Calculations on GeSiTi2Zr2 in P4mm (-1% isotropic strain within the (001) plane) with r²SCAN yield a volume of 18 Å³/atom.

Calculations on beta-molybdenum digermanide (uniaxially strained by -2.4% along [100]) with PET-MAD-S 1.6 (machine-learned potential) yield a volume of 15 Å³/atom. When unstrained MoGe2 (Pnma) is measured, the volume is 15.65 Å³/atom (diffraction).

Calculations on Cl2SZn2 in P-3m1 with rVV10 yield a volume of 20 Å³/atom.

With GGA-PBEsol, we obtain for BaF2 in P63/mmc a volume of 16 Å³/atom. Measurements on BaF2 (Fm-3m) find a volume of 19.86 Å³/atom (diffraction).

With HISS, we obtain for TaVSi2P2 in P4mm a volume of 14 Å³/atom.

Calculations on Cd2Rb2S4Sr in C2/m with GGA-PBEsol yield a volume of 28 Å³/atom.

Calculations on AlMg2NaTe4 in I-42m with r²SCAN+D4 yield a volume of 33 Å³/atom.

With r²SCAN+D3(BJ), we obtain for AlKTe2 in C2/c a volume of 36 Å³/atom.